Simulation summary

- BiIn7Sb2Te6 [No. 1]: HSE06 V/N 36.5 Å³ per atom
- Cs2WSe2S2 [No. 62]: r2SCAN V/N 36.4 Å³ per atom
- BiTaS2 [No. 194]: rev-vdW-DF2 V/N 21.1 Å³ per atom
- Pb4Sb3 [R-3m]: rev-vdW-DF2 V/N 33.0 Å³ per atom
- SbTeI (antimony telluroiodide) [No. 12]: r2SCAN+D4 V/N 36.3 Å³ per atom; vs experiment: volume 34.63 Å³/atom (diffraction)
- AcInGa [No. 186]: r2SCAN+rVV10 V/N 28.8 Å³ per atom
- ScVB3 [No. 63]: r2SCAN V/N 10.4 Å³ per atom
- CsNbB2O6 [No. 31]: r2SCAN V/N 14.8 Å³ per atom; vs experiment: volume 14.58 Å³/atom (diffraction)
- PtCuSi [No. 62]: r2SCAN V/N 14.4 Å³ per atom
- RbAu (rubidium auride) [No. 225]: r2SCANh V/N 42.5 Å³ per atom; vs experiment: RbAu (Pm-3m): volume 34.64 Å³/atom (diffraction)
- Sn3Te4 [R-3m]: rev-vdW-DF2 V/N 32.2 Å³ per atom
- NdBO3 (neodymium orthoborate) [No. 167]: r2SCAN V/N 13.3 Å³ per atom; vs experiment: NdBO3 (P-1): volume 12.10 Å³/atom (293 K, diffraction)
- LiZnTiWO6 [No. 146]: r2SCAN+rVV10 V/N 10.2 Å³ per atom
- Cs2BeTiO4 [No. 216]: r2SCAN V/N 16.3 Å³ per atom
- FeSbO3 [Cm]: r2SCAN+U V/N 13.7 Å³ per atom
- Li4HgP2 [No. 9]: r2SCAN+rVV10 V/N 15.6 Å³ per atom